Calculated properties

Li2ClI (space group I-42d) by mBJ → theoretical band gap 6.34 eV
InGa4Bi5 (space group I-4m2) by DFT-HSE06 → theoretical band gap 0.00 eV
monoclinic Ag2GeHgS2Te2 (space group #5), -4.5% uniaxial strain along [010], other dimensions held by r2SCANh → theoretical band gap 0.94 eV
GaTaO4 (space group C2/m) by GW (G₀W₀@r2SCAN) → theoretical band gap 6.24 eV; vs measured: GaTaO4 (P2/c): band gap = 4.61 eV (powder, diffuse reflectance)
RuCu3 (space group Cmmm) by DFT-HSE06 → theoretical band gap 0.00 eV
rhombohedral BGa2In2N5 (space group #160) by rev-vdW-DF2 → theoretical band gap 0.42 eV
monoclinic AuBr2I2Tl (space group #15) by HISS+SOC → theoretical band gap 1.23 eV
orthorhombic CClN (space group #59), at 6 GPa by HISS → theoretical band gap 6.91 eV
Cd3In3P3Se2S (space group Cm), at 1 GPa by DD-r2SCANH → theoretical band gap 1.76 eV
rhombohedral O3Y2 (space group #167) by DFT-HSE06 → theoretical band gap 6.05 eV; vs measured: O3Y2 (Ia-3): band gap = 5.6 eV (approximate)
rhombohedral Al2NP (space group #160) by SCAN0 → theoretical band gap 1.25 eV
KIO3 (space group Pmn21) by SCAN → theoretical band gap 2.91 eV; vs measured: KIO3 (P1): optical gap = 4.02 eV (single crystal, 298 K, optical absorption edge)